DFT results

With DFT (PBEsol), we obtain for Al2InN3 [Cmc2_1] (remark: without LO-TO splitting) a top optical phonon of 714 cm⁻¹.
With HSEsol, we obtain for Co3HfSc2 [P4/mmm] a theoretical band gap of 0.00 eV.
With r2SCAN+D3(BJ), we obtain for Mg2HfS3O [Cm] (remark: without LO-TO splitting) a top optical phonon of 556 cm⁻¹.
Calculations on PbRaLi2Se4 [I-42m] with MS0 yield an energy of formation of -1.14 eV per atom.
Calculations on WSe3 [Pm-3m] with GFN1-xTB (tight binding) yield a lowest optical phonon at the zone centre (negative if imaginary) of 40.82 cm⁻¹.
Calculations on CaZrPbO5 [P-1] (-1.2% uniaxial strain along [100]) with r2SCAN meta-GGA yield a static permittivity of 29.6.
Calculations on ZrS2 [R-3m] (-1% biaxial strain in the (0001) plane) with r2SCAN+D3(BJ) (remark: without LO-TO splitting) yield a top optical phonon of 361 cm⁻¹. In experiments on unstrained ZrS2 (1T trigonal (phase I), P-3m1), the highest zone-centre phonon is 332.7 cm⁻¹ (powder, Raman scattering).
With DFT-LDA, we obtain for GeSe [Pmn2_1] (remark: doubtful) a volume of 21.4 Å³ per atom. In the lab, GeSe (Pnma) shows a volume of 22.57 Å³/atom (diffraction).
With optPBE-vdW, we obtain for Cu2HfZr3 [P4/mmm] an energy of formation of -0.11 eV per atom.
With rVV10, we obtain for MoW3C4 [Cmm2] an energy of formation of -0.13 eV per atom.
With DFT-LDA, we obtain for Al2Fe3Ge [P-3m1] a net moment of 0.17 μB per atom.
Calculations on ScLaPt2Al2 [P-3m1] (at 8 GPa) with DFT (PBEsol) yield a density of states within about 0.2 eV of the Fermi level of 0.561 states/eV per atom.
Calculations on Zn2Cu2CaBa [P-3m1] with r2SCAN meta-GGA yield a lowest optical phonon at the zone centre (negative if imaginary) of 57.14 cm⁻¹.
With DFT-LDA, we obtain for Ge4C [R3m] (+3% biaxial strain in the (0001) plane) a density of states within about 0.2 eV of the Fermi level of 0.096 states/eV per atom.
Calculations on VTi2C2Si [P3m1] with PET-MAD-S 1.6 (machine-learned potential) yield a shear modulus (Hill average) of 126.8 GPa, a Young's modulus (Hill average) of 309.1 GPa, an elastic constant C11 of 321.1 GPa, an elastic constant C12 of 98.49 GPa, an elastic constant C13 of 118.5 GPa and an elastic constant C33 of 333.8 GPa.
Calculations on ZnCd4S3Se2 [R3m] with HSE06 hybrid DFT yield a theoretical band gap of 1.76 eV.
With r2SCAN meta-GGA, we obtain for YGe2TaO8 [I-4m2] (on the lattice of ScGe2TaO8) a mean distance to the nearest neighbour of 1.784 Å and a mean distance from the Y site to its 8 nearest neighbours of 2.258 Å.
Calculations on Ga2NP [R3m] with HSE06 hybrid DFT yield a density of states within about 0.2 eV of the Fermi level of 0.038 states/eV per atom.
Calculations on Al2ZnAu2Sr [C2/m] with r2SCAN meta-GGA yield a density of states within about 0.4 eV of the Fermi level of 0.297 states/eV per atom and a highest zone-centre vibration of the computed cell of 306.7 cm⁻¹.
With r2SCAN+D3(BJ), we obtain for Hf2V3Pt [R-3m] (+1.5% uniaxial strain along [0001]) a density of states within about 0.2 eV of the Fermi level of 0.743 states/eV per atom, an energy relative to the unstrained cell of 2.617 meV/atom and a uniaxial stress, positive in tension of 3.636 GPa.
Calculations on Cs2GeP2 [Ibam] (-1.2% biaxial strain in the (100) plane) with HSE06 hybrid DFT yield a volume of 34.3 Å³ per atom.
With HSE06 hybrid DFT, we obtain for SrPdZn [P-6m2] a bulk modulus of 48 GPa.
Calculations on SnTaSe2 [P-6m2] with HSE06 hybrid DFT yield a volume of 23.4 Å³ per atom.
With optB86b-vdW, we obtain for Sc2NiAl [Pmm2] an energy of formation of -0.45 eV per atom.
Calculations on Ga2Au2Se3Te [R3m] (on the lattice of Tl2Ga2Se3Te) with rev-vdW-DF2 yield a density of states within about 0.2 eV of the Fermi level of 0.376 states/eV per atom.
Calculations on SiSeH2 [Cm] with r2SCAN+rVV10 yield a lowest optical phonon at the zone centre (negative if imaginary) of 74.01 cm⁻¹.
With SevenNet-0 (machine-learned potential), we obtain for Al2PdCuZr2 [C2/m] an energy of formation of -0.58 eV per atom.
Calculations on Ir2SbAsSe2 [P2_1] with DFT-LDA yield a mean electronic relative permittivity of 18.30 and a long-wavelength refractive index (mean over directions) of 4.278.
Calculations on Zr2O [P-3m1] with mBEEF yield an energy of formation of -1.88 eV per atom.
Calculations on Ca3Sr3GeO8 [C2/m] (+1.5% biaxial strain in the (001) plane) with r2SCAN+D3(BJ) yield a volume of 15.5 Å³ per atom.
With r2SCAN meta-GGA, we obtain for Sn3NO4F3 [R3] (at 5 GPa) (remark: without LO-TO splitting) a top optical phonon of 1370 cm⁻¹.
With DFT (PBEsol), we obtain for Hf4CN3 [P-3m1] a density of states within about 0.2 eV of the Fermi level of 0.238 states/eV per atom, a shear modulus (Hill average) of 166.2 GPa, a Young's modulus (Hill average) of 412.6 GPa, an elastic constant C11 of 524.5 GPa, an elastic constant C12 of 157.2 GPa and an elastic constant C13 of 113.0 GPa.